Simulation summary

AlSb (space group P4$_2$/mnm, no. 136) / PBEsol+D3(BJ) / volume: 29.9 Å³/atom; vs experimental value: AlSb (F-43m): volume = 28.86 Å³/atom (diffraction)
CrMnAsP (space group P21), 2 + 2 superlattice / SevenNet-0 (machine-learned potential) / volume: 13.2 Å³/atom
MgYCuAsP (space group P3m1, no. 156), superlattice, 2/2 stacking / PBEsol / volume: 19.2 Å³/atom
monoclinic Zr₂Ti₂TeSSe₆ (space group Pm), m/n superlattice, m = 2, n = 2 / rev-vdW-DF2 / volume: 24.3 Å³/atom
ZrTiAl$_6$ (space group P4/nmm, no. 129), superlattice, 2/2 stacking / LDA / volume: 15.7 Å³/atom
Ba$_2$Ca$_4$SeTe$_5$ (space group C2/m, no. 12) / PET-OMAD-S+D3(BJ) (machine-learned potential) / volume: 32.1 Å³/atom
Sr$_2$Ag$_4$ZnGe$_3$ (space group P$\bar{4}$m2, no. 115) / PET-OMAD-S (machine-learned potential) / volume: 20.9 Å³/atom
BaEuCu2Se2F2 (space group P4mm), 1 + 1 superlattice / SevenNet-0 (machine-learned potential) / volume: 19.4 Å³/atom
TaWRu4In2 (space group R-3m), 1 + 1 superlattice / PET-OMat-S (machine-learned potential) / volume: 16.0 Å³/atom
Cu$_2$GeS$_3$ (space group Imm2, no. 44) / PET-OMAD-S (machine-learned potential) / volume: 17.9 Å³/atom
Ti$_4$ZnGaN$_2$ (space group P$\bar{3}$m1, no. 164), superlattice, 2/2 stacking / PBEsol / volume: 12.7 Å³/atom
SrPd$_2$GaSi (space group P4/nmm, no. 129) / SevenNet-0 (machine-learned potential) / volume: 19.5 Å³/atom
KNbO3 (space group P4mm) / r2SCAN / volume: 13.0 Å³/atom; vs experimental value: volume = 12.98 Å³/atom (diffraction)
Ta$_2$MoWN$_2$ (space group P4mm, no. 99), superlattice, 1/1 stacking / PBEsol / volume: 12.2 Å³/atom
SrPb2 (space group P-3m1) / vdW-DF2 / volume: 39.1 Å³/atom
La2SeSF2 (space group P4mm), 1 + 1 superlattice / HSE06 / volume: 19.7 Å³/atom
Hf$_2$Zr$_2$C$_2$SeS (space group P3m1, no. 156), superlattice, 2/2 stacking / HSE06 / volume: 15.5 Å³/atom
Ta2Mo3W3 (space group Pmmn), 2 + 2 superlattice / PET-OMAD-S (machine-learned potential) / volume: 16.0 Å³/atom
Y$_2$Ni$_2$Au (space group Cmmm, no. 65) / PET-OMat-S (machine-learned potential) / volume: 19.3 Å³/atom
HfFeZn2Ag2 (space group P-4m2), 2 + 2 superlattice / SevenNet-0 (machine-learned potential) / volume: 16.9 Å³/atom
Nb$_2$Fe (space group I4/mmm, no. 139) / PBEsol / volume: 15.2 Å³/atom
Mo$_4$IrRhCo$_2$ (space group P4/mmm, no. 123), superlattice, 1/1 stacking / r2SCAN+rVV10 / volume: 13.6 Å³/atom
RbAlAs (space group C2/m, no. 12) / PBEsol / volume: 27.1 Å³/atom
MgMnMo$_2$O$_8$ (space group P2, no. 3), superlattice, 1/1 stacking / PBEsol / volume: 10.8 Å³/atom
Sc$_4$CuAuZnAl (space group R3m, no. 160), superlattice, 1/1 stacking / HSE06 / volume: 18.9 Å³/atom
MgZrCo$_2$Ni$_2$ (space group P$\bar{4}$m2, no. 115), superlattice, 2/2 stacking / EAM (force field) / volume: 14.0 Å³/atom
hcp Ni / CHGNet 0.3.0 (machine-learned potential) / volume: 10.7 Å³/atom; vs experimental value: Ni (Fm-3m): volume = 10.94 Å³/atom (293 K, diffraction)
HfTiIr2 (space group Pmmm), 3 + 3 superlattice / SevenNet-l3i5 (machine-learned potential) / volume: 16.5 Å³/atom
BaFeCoP$_2$ (space group I$\bar{4}$m2, no. 119) / HSE03 / volume: 17.3 Å³/atom
ZrGa2-type TiAl$_2$ / MS-PBEl / volume: 16.0 Å³/atom; vs experimental value: volume = 16.09 Å³/atom (diffraction)
Co$_2$ZrSi$_2$ (space group I4/mmm, no. 139) / PET-OMat-S (machine-learned potential) / volume: 13.6 Å³/atom
monoclinic MoWAg₂CuAl₃ (space group Pm), m/n superlattice, m = 2, n = 2 / HSE06 / volume: 15.2 Å³/atom